Within DFT-PBEsol, InAlP2 [P-4m2] (+1% equibiaxial strain in (001)) is found to have an average volume per atom of 23 A^3/atom.
Experimentally, unstrained MgS (Fm-3m) has a volume of 17.61 Å³/atom (diffraction). Within DFT (LDA), rock-salt MgS (+2% equibiaxial strain in (001)) is found to have an average volume per atom of 17 A^3/atom.
Experimentally, Cs2SrV4O12 (P4/mmm) at ambient pressure has a volume of 18.41 Å³/atom (diffraction). Within MACE-MPA-0 (machine-learned potential), Cs2SrV4O12 [P4/mmm] (at 6 GPa) is found to have an average volume per atom of 18 A^3/atom.
In experiments on KBiO2 (C2/c), the volume is 18.92 Å³/atom (diffraction). Within SevenNet-l3i5+D3(BJ) (machine-learned potential), KBiO2 [P4mm] (remark: doubtful: it relaxed to a cell whose proportions differ from the given one's by over 8%) is found to have an average volume per atom of 18 A^3/atom.
Within DFT-PBEsol, CsRbAgInCl6 [F-43m] is found to have an average volume per atom of 28 A^3/atom.
GaAl3N4 [P-4m2] (-1.2% biaxial strain in the (110) plane) was studied in DFT-PBEsol, where its average volume per atom equals 11 A^3/atom.
Within DFT-PBE, GaB2P3 [Cmc21] (-1.2% equibiaxial strain in (100)) is found to have an average volume per atom of 14 A^3/atom.
Mg2Zn3O5 [R3m] (-2% biaxial strain in the (10-10) plane) was studied in rigid-ion Morse (force field), where its average volume per atom equals 12 A^3/atom.
In4Sb3I3 [P2/m] was studied in DFT-PBEsol, where its average volume per atom equals 33 A^3/atom.
Ba2ZrNbO6 [Fm-3m] was studied in MACE-MPA-0 (machine-learned potential), where its average volume per atom equals 15 A^3/atom.
Pb3SnTi2O9 [Pmm2] was studied in DFT-PBEsol, where its average volume per atom equals 13 A^3/atom.
Sr2Cu2SiGe [Pmm2] (+2% equibiaxial strain in (001)) was studied in PET-MAD-S 1.6 (machine-learned potential), where its average volume per atom equals 24 A^3/atom.